Simulation summary

When open-framework elemental silicon (Si24) (Cmcm) is calculated with Tersoff (force field), the average volume per atom is 22 Å³ per atom. Experiment gives Si (Fd-3m) a volume of 20.02 Å³/atom (298 K, diffraction).
We ran rev-vdW-DF2 on the Ir-Pd-Al compound IrPd$_2$Al$_4$ (Cmmm) and found that its average volume per atom is 15 Å³ per atom.
We ran r2SCAN+rVV10 on the Nb-Pd compound NbPd$_2$ (Immm) and found that its average volume per atom is 15 Å³ per atom.
When MgTe (F-43m) is calculated with PET-OMAD-S (machine-learned potential), the average volume per atom is 33 Å³ per atom. Experiment gives MgTe (P63mc) a volume of 32.42 Å³/atom (diffraction).
We ran GGA-PBEsol on CsRbNa$_2$S$_2$ (cesium rubidium sodium sulfide) (P4mm) and found that its average volume per atom is 28 Å³ per atom.
We ran GGA-PBEsol on zinc metagermanate ilmenite and found that its average volume per atom is 10 Å³ per atom.
When TiMoSiGe (Pmm2) is calculated with OFR2, the average volume per atom is 15 Å³ per atom.
We ran optB88-vdW on ZrTiPbO2 (Cmcm) (remark: doubtful) and found that its average volume per atom is 16 Å³ per atom.
When AlBN$_2$ (Cm) (-1.5% biaxial strain in the (001) plane) is calculated with DFT-LDA, the average volume per atom is 9 Å³ per atom.
We ran r2SCAN+rVV10 on Ag2CdI4 (I-42m) and found that its average volume per atom is 37 Å³ per atom.
We ran GGA-PBEsol on chalcopyrite-type CuPN$_2$ (+2.25% uniaxial strain along [110]) and found that its average volume per atom is 10 Å³ per atom.
We ran OFR2 on YRu2Ga3 (P6/mmm) and found that its average volume per atom is 17 Å³ per atom.
When KSnFI$_2$ (P2$_1$/m) (+3% biaxial strain in the (001) plane) is calculated with HSE06+D3(BJ), the average volume per atom is 31 Å³ per atom.
When the Ti-Cr compound Ti$_2$Cr (Cmcm) (at 2 GPa) is calculated with HSE, the average volume per atom is 15 Å³ per atom.
We ran GGA-PBEsol on tetragonal iron hemiboride (at 16 GPa) and found that its average volume per atom is 8 Å³ per atom. In the lab, Fe2B (I4/mcm) at ambient pressure shows a volume of 9.24 Å³/atom (diffraction).
When H$_2$HgNCl (Pmma) is calculated with r2SCAN+D3(BJ), the average volume per atom is 15 Å³ per atom.
When CaYAgZn (F-43m) is calculated with r2SCAN+rVV10, the average volume per atom is 23 Å³ per atom.
We ran EAM (force field) on body-centered cubic columbium (-2% biaxial strain in the (001) plane) and found that its average volume per atom is 18 Å³ per atom. When unstrained Nb (Im-3m) is measured, the volume is 17.98 Å³/atom (diffraction).
When the Cu-Pt compound CuPt (P4/mmm) is calculated with mBEEF, the average volume per atom is 13 Å³ per atom.
When RuSn (Pm-3m) is calculated with r²SCAN, the average volume per atom is 17 Å³ per atom.
We ran r2SCAN+rVV10 on Nb$_4$Rh$_4$Sn$_3$Sb (niobium rhodium tin antimonide) (P$\bar{4}$3m) and found that its average volume per atom is 19 Å³ per atom.
When ScTaO$_4$ (scandium orthotantalate) (I4$_1$md) is calculated with SevenNet-0 (machine-learned potential), the average volume per atom is 12 Å³ per atom.
We ran DFT-LDA on Al$_3$PBiSb (P3m1) and found that its average volume per atom is 26 Å³ per atom.
We ran PET-OMat-S (machine-learned potential) on TiN (titanium(III) nitride) (P$\bar{6}$m2) and found that its average volume per atom is 10 Å³ per atom. When TiN (Fm-3m) is measured, the volume is 9.51 Å³/atom (diffraction).